Calculated properties

Task: estimate the LDA result for Rb2AsSiH (P21/m).
Answer: cell volume per atom 26 A^3/atom

Task: estimate the r²SCAN result for the Nb-Mo-Pt compound Nb$_2$MoPt (P4/mmm).
Answer: cell volume per atom 17 A^3/atom

Q: What does PET-OMat-S (machine-learned potential) give for Au9In4 (P-43m) (-1.5% biaxial strain in the (001) plane)?
A: The cell volume per atom is 19 A^3/atom.
Measurements on unstrained Au9In4 (P-43m) find a volume of 18.34 Å³/atom (diffraction).

Task: estimate the PET-OMat-S (machine-learned potential) result for L21 InFeCo$_2$.
Answer: cell volume per atom 13 A^3/atom
In experiments on it, the volume is 11.67 Å³/atom (diffraction).